First-principles data

| Crystal | Space group | Case | Functional | Bulk modulus B [GPa] | observed |
|---|---|---|---|---|---|
| NbCo2Al | P4/mmm | - | DFT-PBEsol | 211 | - |
| Mg2BaSi2 | I4/mmm | - | DFT-PBEsol | 53 | - |
| Cd2ZnBa3 | P-3m1 | - | DFT (LDA) | 28 | - |
| 2H-SiC | P63mc | at 6 GPa | PET-OMAD-S (machine-learned potential) | 239 | SiC (phase not stated) at ambient pressure: bulk modulus = 220 GPa (approximate) |
| YTe | P-6m2 | - | PET-OMAD-S (machine-learned potential) | 64 | YTe (Fm-3m): bulk modulus = 67 GPa (powder, high-pressure energy-dispersive XRD) |
| CaAl2Ga2 | P-3m1 | - | DFT (r2SCAN) | 51 | - |
| ZnCsCl3 | Pm-3m | - | DFT-PBEsol | 42 | - |
| PdNiSc2Sb2 | P-4m2 | - | PET-OMAD-S (machine-learned potential) | 104 | - |
| Al2GaAs3 | I-4m2 | - | PET-OMAD-S (machine-learned potential) | 66 | - |
| RbYS2 | R-3m | - | DFT-PBEsol | 47 | - |
| InP | - | - | DFT-PBEsol | 67 | bulk modulus = 72.5 GPa |
| CaF2 | Fm-3m | at 16 GPa | PET-OMAD-S (machine-learned potential) | 159 | CaF2 (Fm-3m) at ambient pressure: bulk modulus = 82 GPa |
| Nb2MoCN2 | P3m1 | - | PET-MAD-S 1.6 (machine-learned potential) | 271 | - |
| MoSeTe | R3m | - | PBE+D3(BJ) | 54 | - |
| Mg4Ag4Sb3As | P-43m | - | PET-OMAD-S (machine-learned potential) | 65 | - |
| ZnO | - | - | PET-OMAD-S (machine-learned potential) | 143 | bulk modulus = 142.4 GPa (wurtzite) |